compound, symmetry, case, theory, remark, result, observed
TiO(NO3)2, P21/m, -, r2SCAN+U+rVV10, -, atomic volume 12.0 Å^3/atom, -
Li2GeS3, Cc, -, r2SCANh, -, heat of formation -1.05 eV per atom, -
tetragonal Ba2NiO5Pd, "P4/nmm, no. 129", -, r2SCAN+U, -, total magnetic moment per atom 0.00 μ_B/atom, -
hexagonal Ge2Mn6Si4Ta3Ti3, "P-62m, no. 189", "double counting: fixed, bands: r2scan, kelvin: 600", "r2SCAN+DMFT at 600 K with a fixed double counting, paramagnetic", -, "DMFT gap in the paramagnetic phase 0.0 eV; DMFT long-time local moment along one axis in the paramagnetic state, maximum over sites 0.78 μB; maximum instantaneous local moment along a single axis (DMFT) 2.12 μB", -
rhombohedral Bi3Ca3Rh, "R-3m, no. 166", -, r2SCAN meta-GGA, -, atomic volume 30.2 Å^3/atom, -
trigonal O4TiV2, "P-3m1, no. 164", -, r2SCAN+U, -, heat of formation -2.52 eV per atom, -
orthorhombic tricopper silicide (Cu3Si), "Pmmn, no. 59", -, r2SCAN meta-GGA, -, atomic volume 11.6 Å^3/atom, -
Sr2MgIn2N4, P-6m2, -, r2SCAN meta-GGA, -, atomic volume 15.9 Å^3/atom, -
hexagonal Fe3Ir2Y, "P6/mmm, no. 191", -, r2SCAN meta-GGA, -, maximum local magnetic moment 3.15 μB; magnetisation μ0M 0.00 T; modulus of the electron spin polarization P(EF) 0.00 %; energy gain of the FM state over the most stable alternative spin configuration -24 meV per magnetic atom, -
orthorhombic CaF7Li5, "Cmcm, no. 63", -, r2SCAN meta-GGA, -, D_calc 2.84 g/cc; energy relative to competing phases 30 meV/atom; cohesion energy 4.63 eV per atom, -
BaV2Sb2, C2/m, -, r2SCAN meta-GGA, -, D_calc 5.86 g/cc; energy relative to competing phases 189 meV/atom; cohesion energy 3.77 eV per atom; total DOS at the Fermi energy 0.46 per eV per atom, -
hexagonal Ru2Se4Sn, "P63/mmc, no. 194", -, r2SCAN+rVV10, the magnetic order is undecided, maximum local magnetic moment 0.10 μB; magnetisation μ0M 0.04 T; modulus of the electron spin polarization P(EF) 8 %, -
monoclinic Al3N4Y, "Cm, no. 8", -, derived from G0W0 from HSE06, -, G0W0 correction to the HSE06 band gap 0.71 eV, -
NbCrP3, Cm, -, r2SCAN+rVV10, -, atomic volume 14.9 Å^3/atom, -
orthorhombic aluminum oxide hydroxide (AlO(OH)), "Pca21, no. 29", -, r2SCAN meta-GGA, -, atomic volume 7.0 Å^3/atom, AlO(OH) (Pnma): volume = 7.38 Å³/atom (diffraction)
hexagonal HfMoSe6Ta, "P63/m, no. 176", -, r2SCAN+rVV10, -, total magnetic moment per atom 0.00 μ_B/atom, -
pseudobrookite Ga2O5Ti, -, -, r2SCAN meta-GGA, -, atomic volume 11.1 Å^3/atom, -
InSbO3, Pna21, -, r2SCAN+rVV10, -, atomic volume 14.4 Å^3/atom, -
triclinic Pt2ScTi, "P-1, no. 2", -, r2SCAN meta-GGA, -, maximum local magnetic moment 0.48 μB; magnetisation μ0M 0.00 T; modulus of the electron spin polarization P(EF) 0.00 %; energy gain of the FM state over the most stable alternative spin configuration -9 meV per magnetic atom, -
monoclinic Cu4SnTe4, "C2/m, no. 12", -, r2SCAN+rVV10, -, heat of formation -0.11 eV per atom, -
PtAlNbO6, P-421m, -, r2SCAN meta-GGA, -, heat of formation -2.23 eV per atom, -
tetragonal HgNa2O2, "I4/mmm, no. 139", -, r2SCAN meta-GGA, -, shear modulus 25 GPa; E-modulus 64 GPa, -
triclinic Co2Hf2N5Nb, "P1, no. 1", -, r2SCAN meta-GGA, -, atomic volume 10.9 Å^3/atom, -
orthorhombic Ba3Mg2O5, "Cmc21, no. 36", non-spin-polarized, r2SCAN+U, -, heat of formation -2.83 eV per atom, -